Q: What does HSE give for ordered Mg₀.₄Cd₀.₆Te (space group I4̄m2)?
A: The calculated electronic band gap is 2.1 eV.
Experiment gives Mg0.4Cd0.6Te (alloy, F-43m) a band gap of 2.35 eV (film, 5 K).

Q: What does HSE give for AgAlSiTe4 (space group I-4)?
A: The calculated electronic band gap is 2.0 eV.

Q: What does M06-2X give for 3R-WS₂ (uniaxial [11̄00] strain of +1%)?
A: The calculated electronic band gap is 3.7 eV.
Measurements on unstrained WS2 (3R, R3m) find an optical gap of 2.07 eV.

Q: What does r2SCAN+D3(BJ) give for Ta₂Sn₂SSe₇ (space group P3m1) (ε_biax = +1.6% in the (0001) plane, all other strains zero)?
A: The calculated electronic band gap is 0.0 eV.

Q: What does r2SCAN+rVV10+SOC give for WHfSe₄ (space group P3̄m1)?
A: The calculated electronic band gap is 0.0 eV.

Task: estimate the evGW0@r2SCAN result for MnAl2HfO6 (space group R3) (remark: not the ground state).
Answer: calculated electronic band gap 5.4 eV

Q: What does LDA give for cubic Hf₃N₄ (space group I4̄3d) (uniaxial [111] strain of +2.4%, laterally clamped)?
A: The calculated electronic band gap is 0.9 eV.
In experiments on unstrained Hf3N4 (cubic Th3P4 type, I-43d), the band gap is 1.8 eV (nearly direct; spectroscopy combined with theory, soft X-ray spectroscopy).

Task: estimate the rev-vdW-DF2 result for GaInSe₃ (space group R3m).
Answer: calculated electronic band gap 0.0 eV

Q: What does r2SCAN+rVV10 give for Zn₃Ni₂W (space group P4/mmm)?
A: The calculated electronic band gap is 0.0 eV.

Q: What does GGA-PBEsol give for Hg8S6TeSe (space group Pm)?
A: The calculated electronic band gap is 0.0 eV.

Q: What does HSE give for Si₆S₅ (space group C2/m)?
A: The calculated electronic band gap is 0.0 eV.

Task: estimate the HSE06+D3(BJ) result for α-tetrathiafulvalene (C6H4S4) (space group P21/c) (at 1.5 GPa).
Answer: calculated electronic band gap 2.0 eV

Task: estimate the HSE result for NiRbO₆I (space group P312).
Answer: calculated electronic band gap 3.2 eV

Task: estimate the HSE result for SnGeSTe (space group Pm) (-3% uniaxial strain along [010]).
Answer: calculated electronic band gap 0.6 eV

Task: estimate the HSE result for Ga₂In₂Sc₃N₇ (space group R3m).
Answer: calculated electronic band gap 2.9 eV

Task: estimate the DD-PBE0 result for Ca2MgS3 (space group P-3m1).
Answer: calculated electronic band gap 3.7 eV